Calculated properties

We ran rVV10 on MoHfS3Te (space group No. 156) (P = 3 GPa) and found that its average volume per atom is 21 Å3/atom. We ran PET-OMat-S (machine-learned potential) on ordered AlAs0.25Sb0.75 (space group No. 156) (under uniaxial strain of +3% in the [0001] direction) and found that its average volume per atom is 29 Å3/atom. When ordered MgSiP0.5Sb0.5As (space group No. 5) is calculated with LDA, the average volume per atom is 24 Å3/atom. We ran r2SCAN+SOC on PbSnSi (space group No. 164) and found that its average volume per atom is 32 Å3/atom. We ran r2SCAN+D3(BJ) on GaAl2In2BAs6 (space group Cm) and found that its average volume per atom is 23 Å3/atom. We ran PET-OMAD-S (machine-learned potential) on Cd4Mg2Se3STe2 (space group No. 1) and found that its average volume per atom is 29 Å3/atom. When In3SbS2 (space group Immm) (at 0.5 GPa) is calculated with GGA-PBEsol, the average volume per atom is 24 Å3/atom. When ordered InTe0.25Se0.5S0.25 (space group No. 8) (under biaxial strain of -4.5% in the (100) plane) is calculated with LDA, the average volume per atom is 27 Å3/atom. When NbV4Ge4 (space group No. 87) is calculated with GGA-PBEsol, the average volume per atom is 15 Å3/atom. When chalcopyrite beryllium silicon nitride (space group No. 122) is calculated with GGA-PBEsol, the average volume per atom is 8 Å3/atom. In the lab, BeSiN2 (Pna21) shows a volume of 8.36 Å³/atom (diffraction). When chalcopyrite-type zinc tin antimonide (under biaxial strain of +1.2% in the (001) plane) is calculated with HSE06, the average volume per atom is 32 Å3/atom. We ran r²SCAN on NbTi2Zr3N6 (space group No. 156) and found that its average volume per atom is 11 Å3/atom. We ran r²SCAN on ordered Mg0.4Cd0.4Zn0.2Te (space group No. 44) and found that its average volume per atom is 33 Å3/atom. We ran BLYP on Al3Cu2Ir (space group No. 164) and found that its average volume per atom is 14 Å3/atom. When YAgCs2Cl6 (space group No. 225) is calculated with r²SCAN, the average volume per atom is 31 Å3/atom. We ran PET-OMat-S (machine-learned potential) on Cu3Co (space group No. 166) and found that its average volume per atom is 12 Å3/atom. We ran LDA on InZnTiNb (space group No. 99) and found that its average volume per atom is 16 Å3/atom. We ran r2SCAN+D3(BJ) on Ta2CuAgAl2 (space group C2/m) and found that its average volume per atom is 15 Å3/atom. When ordered CdSn0.5Si0.5Bi2 (space group No. 82) is calculated with GGA-PBEsol, the average volume per atom is 35 Å3/atom. When SnNiLuLi (space group No. 216) (under biaxial strain of -1% in the (001) plane) is calculated with OFR2, the average volume per atom is 16 Å3/atom. When TaRb2SI5 (space group No. 107) is calculated with r²SCAN, the average volume per atom is 41 Å3/atom. When NbCo2Al3 (space group P4/mmm) is calculated with r²SCAN, the average volume per atom is 13 Å3/atom. When Cu3AsSe4 (space group I-42m) is calculated with PET-OMAD-S (machine-learned potential), the average volume per atom is 21 Å3/atom. When SiP (space group R3m) (+2% uniaxial strain along [1-100]) is calculated with rev-vdW-DF2, the average volume per atom is 21 Å3/atom. Experimentally, unstrained SiP (Cmc21) has a volume of 20.64 Å³/atom (293 K, diffraction).